DFT results

TaW3CN3 (P3m1, #156) / PET-MAD-S 1.6 (machine-learned potential) / volume 10.4 Å³ per atom
Hf4ZrS2Se8 (P3m1, #156) / r²SCAN+D3(BJ) / volume 24.7 Å³ per atom
alpha-silicon nitride / RPBE / hole mass (harmonic mean over directions) 1.377 m_e
Ga5PAs4 (R3m, #160) / DFT-PBE / volume 23.1 Å³ per atom
AgTlZn2H6 (P4/mmm), at 5 GPa / DFT-PBEsol / lattice constant a 3.500 Å / lattice constant c 7.865 Å / density 7.742 g/cm³ / mean distance to the nearest neighbour 1.940 Å / mean distance from the Ag site to its 12 nearest neighbours 2.534 Å
lithium calcium germanate (Li2CaGeO4) (I-42m, #121) / r²SCAN+rVV10 / volume 10.8 Å³ per atom; vs experiment: volume = 10.89 Å³/atom (diffraction)
NbRu3Al2 (Cmmm), +1.2% uniaxial strain along [001] / DFT-PBEsol / longest distance from Nb to its first shell of neighbours 2.646 Å / mean transverse strain -0.337 %
DyY2O4Cl (P4/mmm) / DFT-PBE / lattice constant a 3.917 Å / lattice constant c 9.011 Å / density 5.282 g/cm³ / mean distance to the nearest neighbour 2.362 Å
Co-Ni compound CoNi (R-3m, #166) / BLYP / magnetic moment 1.12 μB per atom; vs experiment: Co0.5Ni0.5 (alloy, fcc, Fm-3m): saturation moment per atom = 1.173 μB (298 K)
Fe-Co-Pt-Ir compound Fe2CoPt2Ir3 (Pmm2, #25) / CHGNet 0.3.0 (machine-learned potential) / volume 13.6 Å³ per atom
alpha-MoSi2 (I4/mmm), at 3 GPa / PET-OMAD-S (machine-learned potential) (remark: without LO-TO splitting) / highest zone-center phonon 420 cm⁻¹; vs experiment: MoSi2 (I4/mmm) at ambient pressure: highest zone-centre phonon = 440 cm⁻¹ (Raman scattering)
WHfO4 (tungsten hafnium oxide) (Cmmm, #65), (001) in-plane biaxial strain of +2.4%, no out-of-plane cell relaxation / MACE-MPA-0 (machine-learned potential) (remark: doubtful: it relaxed to a cell whose proportions differ from the given one's by over 8%) / energy relative to the unstrained cell 15.66 meV/atom / mean in-plane stress, positive in tension 7.960 GPa